BaAu2Ga in R-3m; HSE (remark: without LO-TO splitting); highest-frequency Γ mode without LO–TO splitting: 153 cm-1
BaTeO3 in P21/m; GGA-PBEsol (remark: without LO-TO splitting); highest-frequency Γ mode without LO–TO splitting: 727 cm-1 [experimental value: highest zone-centre phonon 750 cm⁻¹ (infrared absorption)]
MgHgS2 in Pmc21; GGA-PBEsol (remark: without LO-TO splitting); highest-frequency Γ mode without LO–TO splitting: 346 cm-1
In5GaS8 in I-4, at 6 GPa; r²SCAN (remark: without LO-TO splitting); highest-frequency Γ mode without LO–TO splitting: 327 cm-1
Ba2CoO3 in Immm; GGA-PBEsol (remark: without LO-TO splitting); highest-frequency Γ mode without LO–TO splitting: 457 cm-1
ZrCo2P2 in P-3m1; MACE-MPA-0 (machine-learned potential) (remark: without LO-TO splitting); highest-frequency Γ mode without LO–TO splitting: 374 cm-1
BiAsSe in C2/m, under 1.5 GPa pressure; rVV10 (remark: without LO-TO splitting); highest-frequency Γ mode without LO–TO splitting: 202 cm-1
Ge7C in Pmm2; GFN1-xTB (tight binding) (remark: without LO-TO splitting); highest-frequency Γ mode without LO–TO splitting: 438 cm-1
ordered Hf0.25Zr0.25Ti0.5S2 in P3m1; r2SCAN+rVV10 (remark: without LO-TO splitting); highest-frequency Γ mode without LO–TO splitting: 377 cm-1
Ag3CuCl4 in I-42m, ε_biax = +3.6% in the (100) plane; MACE-MPA-0 (machine-learned potential) (remark: without LO-TO splitting); highest-frequency Γ mode without LO–TO splitting: 211 cm-1
MoSi2-type Zr2Pd, +1.5% shear, axes [110] and [001]; EAM (force field) (remark: without LO-TO splitting); highest-frequency Γ mode without LO–TO splitting: 183 cm-1
Mg6ZnO7 in Immm; PET-OMAD-S (machine-learned potential) (remark: without LO-TO splitting); highest-frequency Γ mode without LO–TO splitting: 637 cm-1
ordered PbS0.5Te0.5 in R-3m, under 2 GPa pressure; DFT-LDA (remark: without LO-TO splitting); highest-frequency Γ mode without LO–TO splitting: 182 cm-1
CsLiNiF6 in P312, in the CsLiPdF6 lattice; r²SCAN (remark: without LO-TO splitting); highest-frequency Γ mode without LO–TO splitting: 647 cm-1
ordered BeS0.5Se0.5 in I-42d, under 4 GPa pressure; r²SCAN (remark: without LO-TO splitting); highest-frequency Γ mode without LO–TO splitting: 664 cm-1
ScIrRhSi2 in I-4m2; HSE (remark: without LO-TO splitting); highest-frequency Γ mode without LO–TO splitting: 538 cm-1
VAg3 in Pm-3m; SevenNet-l3i5 (machine-learned potential) (remark: without LO-TO splitting); highest-frequency Γ mode without LO–TO splitting: 159 cm-1
Ti2Pt2AlSb in I-42d; PET-OMat-S (machine-learned potential) (remark: without LO-TO splitting); highest-frequency Γ mode without LO–TO splitting: 334 cm-1
Cd3Hg3Se5Te in P3m1, ε_biax = -0.5% in the (10-10) plane; PET-OMat-S (machine-learned potential) (remark: without LO-TO splitting); highest-frequency Γ mode without LO–TO splitting: 175 cm-1
In3Al2N3As2 in R3m, under 1.5 GPa pressure; r²SCAN (remark: without LO-TO splitting); highest-frequency Γ mode without LO–TO splitting: 674 cm-1
TlInS in Cmcm, (001) in-plane biaxial strain of -2.4%, no out-of-plane cell relaxation; r²SCAN (remark: without LO-TO splitting); highest-frequency Γ mode without LO–TO splitting: 224 cm-1
FeRh2In in P4/mmm, [100] axis strained uniaxially by -4.5%; r²SCAN (remark: without LO-TO splitting); highest-frequency Γ mode without LO–TO splitting: 239 cm-1
SnPbBe2SeTe3 in Pm; GGA-PBEsol (remark: without LO-TO splitting); highest-frequency Γ mode without LO–TO splitting: 465 cm-1
InGa2P2Sb in Imm2, [010] axis strained uniaxially by -2.25%; GGA-PBEsol (remark: without LO-TO splitting); highest-frequency Γ mode without LO–TO splitting: 335 cm-1